r2SCAN+rVV10 predicts that monoclinic Cd3In2S6(010) in Cm has a surface energy of 0.65 J/m2.
hybrid DFT (HSE06) predicts that trigonal MgZn4O5 in P3m1 has a computed band gap of 2.71 eV. Experimentally, Mg0.2Zn0.8O (wurtzite, P63mc) has a band gap of 3.58 eV (film, 300 K, UV-Vis transmittance and reflectance).
r2SCAN+rVV10 predicts that double perovskite LiBa2ReO6 has a magnetic moment of 0.00 μ_B/atom.
DFT (r2SCAN) gives monoclinic ScNbO4 (scandium orthoniobate) in C2/m a r2SCAN Boltzmann-transport lattice thermal conductivity κ_l along the best-conducting direction at 300 K of 13.67 W/(m K).